Computed values

Compound, Symmetry, System, Method, Remark, Result, experiment
Mg4MnCd3S4Te4, Cm, +3% uniaxial strain along [010], TPSSh, -, calculated band gap 2.14 eV, -
AgSbS16F6, "C2/c, #15", at 1.5 GPa, PET-OMAD-S+D3(BJ) (machine-learned potential), without LO-TO splitting, highest zone-center phonon 623 cm⁻¹, -
Pu-Al compound PuAl3, "Pm-3m, #221", (001)-plane biaxial strain: +4.5%, DFT-LDA, -, volume 19.2 Å³ per atom, -
Pd-Au-Cu-Sn compound Pd6AuCu2Sn3, "Pmmm, #47", (010)-plane biaxial strain: -0.75%, r2SCAN meta-GGA, -, longest distance from Cu to its first shell of neighbours 2.841 Å; strain normal to the (010) plane 1.086 %, -
Co-Ni-Ga compound Co2NiGa, "P4/mmm, #123", same cell size and shape as Pt2NiGa, r²SCAN+SOC, -, "density of states within about 0.2 eV of the Fermi level 0.717 states/eV per atom; largest spin moment on one atom 1.852 μB; largest orbital moment on one atom, in size 0.074 μB", -
SnFeLaSrO6, "Pc, #7", -, r2SCAN meta-GGA, not the ground state, electron effective mass 1.60 electron masses, -
hafnium tantalum tin sulfide HfTaSnS6, "Cm, #8", -, rVV10, -, formation energy -1.08 eV per atom, -
tin zinc oxide Sn3ZnO4, "Amm2, #38", -, DFT-LDA, -, calculated smallest direct gap 1.942 eV, -
MgHf4N2O, "P-6m2, #187", -, SevenNet-0 (machine-learned potential), without LO-TO splitting, highest zone-center phonon 441 cm⁻¹, -
AuAsTe, C2/c, -, PET-OMAD-S (machine-learned potential), doubtful: it relaxed to a cell whose proportions differ from the given one's by over 8%, formation energy -0.04 eV per atom, -
Cs2LuScTe4, R-3m, -, HSE06 hybrid DFT, -, elastic constant C33 59.16 GPa; elastic constant C44 19.14 GPa; Poisson's ratio (Hill average) 0.249; longitudinal speed of sound in a polycrystal 3.118 km/s; transverse speed of sound in a polycrystal 1.802 km/s; elastic Debye temperature 178.3 K, -
francium sodium lithium sulfide Fr2NaLiS2, "P-4m2, #115", -, r2SCAN meta-GGA, -, electron effective mass 0.26 electron masses, -
CoCaS2O8, "C2/m, #12", +0.5% uniaxial strain parallel to [100], BEEF-vdW, -, largest spin moment on one atom 2.666 μB, -
chalcopyrite AlAgS2, "I-42d, #122", at 3 GPa, HSE06 hybrid DFT, -, calculated smallest direct gap 3.308 eV, "AlAgS2 (I-42d) at ambient pressure: band gap 3.19 eV (single crystal, 300 K, thermoreflectance)"
Ta-Nb-Co-Mo compound TaNbCo4Mo2, "P-4m2, #115", -, DFT (PBEsol), -, formation energy 0.16 eV per atom, -
Cu2KPSe4, "I222, #23", -, DFT (PBEsol), -, volume 24.0 Å³ per atom, -
Y6GeTe3Se2, C2/m, -, HISS, -, calculated band gap 0.00 eV, -
sodium indium selenide NaInSe2, "I-42d, #122", -, PET-MAD-S 1.6+D3(BJ) (machine-learned potential), -, formation energy -1.00 eV per atom, -
Nb5W4Mo, P4/mmm, -, r2SCAN meta-GGA, -, volume 16.8 Å³ per atom, -
Mn-Fe compound MnFe7, "Fm-3m, #225", -, PBEsol+SOC, -, magnetic moment 2.70 μB per atom, -
InK4BrCl4, "Cm, #8", (001)-plane biaxial strain: -1.2%, AM05, -, hole mass (harmonic mean over directions) 0.893 m_e, -
lead sulfide PbS, "R3m, #160", -, DFT (PBEsol), -, electron effective mass 0.93 electron masses, "PbS (Fm-3m): electron mass 0.16 m_e (300 K, n-type, 1-17e17 cm-3, apparent Faraday mass assuming spherical energy surfaces, Faraday rotation)"
hafnium niobium molybdenum carbide HfNb2MoC4, "C2/m, #12", +1.5% uniaxial strain parallel to [001], PET-MAD-S 1.6 (machine-learned potential), -, "energy relative to the unstrained cell 2.481 meV/atom; uniaxial stress, positive in tension 4.679 GPa", -
cadmium magnesium telluride Cd5Mg2Te7, "R3m, #160", -, HSE06 hybrid DFT, -, calculated band gap 1.86 eV, -
Ag-Pd-Sn compound AgPd4Sn, "F-43m, #216", -, DFT (PBEsol), -, formation energy -0.07 eV per atom, -
Co-Pd-Cu compound Co4PdCu, "Cm, #8", -, r2SCAN meta-GGA, -, density of states within about 0.2 eV of the Fermi level 0.782 states/eV per atom; spin polarisation near the Fermi level -66.33 %; largest spin moment on one atom 2.005 μB, -
BiZnPTe, R-3m, "+1% biaxial strain in the (0001) plane, other dimensions held", HSE06+D3, -, calculated smallest direct gap 0.975 eV, -
NbOBrI2, "C2/m, #12", at 4 GPa, SevenNet-l3i5+D3(BJ) (machine-learned potential), -, volume 24.9 Å³ per atom, -
Rb2LiCrI6, P-3m1, -1.5% biaxial strain in the (0001) plane, MS0, -, calculated band gap 1.70 eV, -
Al2Ga5InP2As6, "Fmm2, #42", -, AK13, -, calculated band gap 1.71 eV, -
VWSSe2Te, "P3m1, #156", -, DFT-LDA, -, magnetic moment 0.09 μB per atom, -
yttrium sulfide Y5S6, "C2/m, #12", -, r2SCAN meta-GGA, -, volume 22.8 Å³ per atom, -